According to revPBE+D3(BJ), trigonal KRbAl2Ge2O8 in P3 has a conduction-band effective mass of 0.47 m_0. At the DFT (PBE) level, V_{Si}^{0} (site 2 of 4) in trigonal Sn2Si4C3Ge3 in P3m1 (36-site supercell, all Δμ = 0 relative to the elemental phases) (remark: doubtful: it includes the strain energy of another functional's geometry) shows a ΔE_f of 1.1 eV. At the DFT (r2SCAN) level, the (11-20) surface of trigonal magnesium germanium nitride (MgGeN2) in P3m1 (film 12.8 angstroms in thickness) shows a calculated E_g of 1.1 eV. In experiments on MgGeN2 (Pna21), the band gap is 4.28 eV (film, optical transmittance). At the DFT (PBE) level, the rhombohedral TiNbC2(11-20) surface in R-3m (film 7.7 angstroms in thickness) (remark: doubtful: it includes the strain energy of another functional's geometry) shows a surface energy σ of 3.3 J/m^2.